Computed values

Within RPBE, Fe2P-type hafnia (compare: structure) is found to have a volume V from the Hammer–Hansen–Nørskov functional (RPBE) of 10.23 Å3/atom and a RPBE formation energy of -3.061 eV atom⁻¹. Experiment gives HfO2 (P21/c) a volume of 11.53 Å³/atom (diffraction). Experiment gives HfO2 (phase not stated) a formation enthalpy of -1140 kJ/mol.

tetragonal Fe$_2$Ru$_6$AlSi$_3$ (P4/mmm) was studied in DFT-r2SCAN, where its maximum atomic magnetic moment μ$_{max}$ equals 3.32 μB, its μ$_{0M}$ equals 0.00 T, its absolute value of the spin polarization at E$_F$ equals 0.0 % and its energy by which FM order is favored over the best competing order equals -28 meV per magnetic atom.

Within DFT-r2SCAN, rhombohedral Fe$_9$Ge$_3$O$_{16}$ (R3m) is found to have a volume per atom of 10 Å3/atom.

orthorhombic CsNdCdTe$_3$ (Cmcm) was studied in DFT-r2SCAN, where its crystal density equals 5.36 g cm⁻³ and its energy relative to competing phases equals -19 meV atom⁻¹. Measurements on CsNdCdTe3 (Cmcm) find a density of 5.596 g/cm³ (orthorhombic, calculated from X-ray cell).

Within r2SCAN+rVV10, tetragonal Co$_2$O(SO$_4$) (I4$_1$/amd) is found to have a calculated band gap E$_g$ of 1.0 eV.

NiWO4 (P2/c) (element: H) was studied in r2SCAN+U, where its avg. E$_{bind}$ of interstitial H equals -0.13 eV atom⁻¹, its volume expansion upon H insertion equals 5.2 % and its moles of H atoms taken up per mole of host formula units equals 1.

tetragonal PrBi$_2$O$_4$I (P4/mmm) was studied in DFT-PBE (remark: 4f moments left out), where its net magnetic moment μ equals 0.0 μB per atom.

trigonal Mg$_2$Nb$_3$B$_4$O$_3$ (P$\bar{3}$m1) was studied in DFT-PBE, where its modulus of rigidity equals 120 GPa and its modulus of elasticity equals 303 GPa.